With vdW-DF-cx, we obtain for monoclinic MnNbTe4 (No. 10) (remark: doubtful: it includes the strain energy of another functional's geometry) a formation energy of -0.22 eV/atom.
Calculations on NbCoGa2 (P4/mmm) (-1% uniaxial strain along [100]) with GGA-PBEsol yield a volume of 13.7 Å³/atom.
With HSE, we obtain for cubic Al4SrY (No. 216) (-1% biaxial strain in the (110) plane) a volume of 21.4 Å³/atom.
Calculations on KIrS2 (P-3m1) with GGA-PBEsol yield a static dielectric constant of 10.7.
As measured, InVO4 (Cmcm) has a highest zone-centre phonon of 918 cm⁻¹ (Raman). With GGA-PBEsol, we obtain for InVO4 (Cmcm) (remark: without LO-TO splitting) a highest zone-center phonon frequency of 929 cm-1.
Calculations on cubic Ru2WZn (No. 225) with r2SCAN-L yield a calculated band gap of 0.00 eV.
With HISS, we obtain for trigonal CoCuNiSn2 (No. 156) a volume of 15.2 Å³/atom.
With HSE, we obtain for tetragonal ordered Ge0.75Si0.25 (No. 115) (+3% uniaxial strain along [001], other dimensions held) a calculated smallest direct gap of 1.232 eV.
Calculations on tetragonal Bi4GeHg2Si (No. 82) with PET-OMAD-S (machine-learned potential) yield a volume of 33.9 Å³/atom.
Calculations on tetragonal AlGa2Ir3 (No. 123) (+0.75% biaxial strain in the (001) plane) with r²SCAN yield an energy relative to the unstrained cell of 1.897 meV/atom and a mean in-plane stress, positive in tension of 2.652 GPa.
With r²SCAN, we obtain for tetragonal BaMgSe4Zr (No. 125) (+2.4% biaxial strain in the (001) plane, other dimensions held) a static dielectric constant of 8.2.
Calculations on CoNi8 (I4/mmm) with HISS yield a volume of 11.5 Å³/atom.